Compound; Symmetry; Case; Theory; Remark; Result; lab value
quartz (SiO2); P3_221, no. 154; -; DFT (r2SCAN); -; average volume per atom 12.7 Å³/atom; volume 13.03 Å³/atom (diffraction)
intermetallic RhCuAl4; I422, no. 97; -; DFT-LDA; -; "lattice parameter along the a axis 5.944 angstrom; c lattice constant 4.948 angstrom; density 5.213 g/cc; mean NN distance 2.521 angstrom; shortest nearest-neighbor distance 2.474 angstrom"; -
HfSSe; P21/m; sheet, 2 layers; PBE+D3(BJ); -; cleavage energy E_cl 0.41 J m-2; -
NiCu; P-6m2; (11-20) surface, 7.4 Å film; DFT (PBE); -; vacuum work function 4.48 eV; -
zinc-blende GaN; -; (110) surface, 6.4 Å film; PBE0@PBE; -; calculated E_g 3.54 eV; bulk GaN (β, F-43m): band gap 3.23 eV (300 K, direct)
beryllium chloride (BeCl2); C2/c, no. 15; Cl-site Br, 1 in 20; r2SCAN+D3(BJ); -; substitutional energy 0.52 eV; -
ordered Hf0.5Ti0.5Si; Pmn2_1, no. 31; (100) surface, 7.4 Å film; PW91; doubtful: it includes the strain energy of another functional's geometry; specific surface energy 1.84 J m-2; -
C49 TiSi2; Cmcm, no. 63; Ti-site W, 25% W; DFT (PBEsol); -; DOS within ~0.4 eV of E_F 0.400 states/eV per atom; -